Computed values

crystal, space group, system, method, remark, result, expt.
Heusler Co2MnSi, "Fm-3m, No. 225", -, DFT (PBEsol), -, cell volume per atom 10.7 Å3/atom, volume 11.09 Å³/atom (diffraction)
Al3B5N8, "Cm, No. 8", -, DFT-LDA, -, cell volume per atom 11.0 Å3/atom, -
Cs5RbFe2O5, "Cm, No. 8", -, PBE+U, -, magnetization M 0.00 μ_B/atom, -
LiNbS3, "P4mm, No. 99", -, r2SCAN+rVV10, -, cell volume per atom 25.2 Å3/atom, -
Ta3NbC4, "Pm-3m, No. 221", "+2.4% biaxial strain in the (001) plane, other dimensions held", DFT (PBE), -, softest optical mode frequency at q = 0 (negative if unstable) 130.3 cm⁻¹, -
PbSi3C4, P3m1, +0.75% uniaxial strain along [11-20], GFN1-xTB (tight binding), -, softest optical mode frequency at q = 0 (negative if unstable) 91.48 cm⁻¹, -
Na2FeGaF7, "Imma, No. 74", -, PBE+U, -, formation enthalpy -2.90 eV per atom, -
1T-SnSSe, -, -, r2SCAN+rVV10, -, CBM effective mass 0.37 m0, -
P2TaNbO8, "Pm, No. 6", -, optB88-vdW, doubtful: it includes the strain energy of another functional's geometry, formation enthalpy -2.24 eV per atom, -
FeGa2Te4, "P-42m, No. 111", -, DFT (PBEsol), -, DOS near E_F (about ±0.4 eV) 0.447 states/eV per atom; maximum atom-resolved spin moment 2.939 μB, -
Sc5Al3N8, "R-3m, No. 166", at 4 GPa, DFT (r2SCAN), -, calculated minimum direct band gap 1.935 eV, -
NaCrO2, "C2/m, No. 12", +2.25% shear strain between [010] and [001], DFT (PBE), -, magnetization M 0.00 μ_B/atom, -
Ag7Cu5Sn3Sb, "Pmm2, No. 25", -, SevenNet-l3i5 (machine-learned potential), -, formation enthalpy 0.05 eV per atom, -
TaNb5N6, R32, at 3 GPa, PET-OMat-S (machine-learned potential), -, cell volume per atom 11.0 Å3/atom, -
P, Cmce, +0.5% biaxial strain in the (010) plane, DFT-LDA, -, softest optical mode frequency at q = 0 (negative if unstable) 76.36 cm⁻¹, -
W3MoS3Se5, "Cm, No. 8", -0.8% biaxial strain in the (100) plane, PBE+D3(BJ), -, cell parameter a 25.79 angstrom; cell parameter along the b axis 3.205 angstrom; length of lattice vector c 5.550 angstrom; crystal density 8.441 g/cc; mean distance to the closest neighbouring atom 2.455 angstrom; minimum first-shell distance around S 2.401 angstrom, -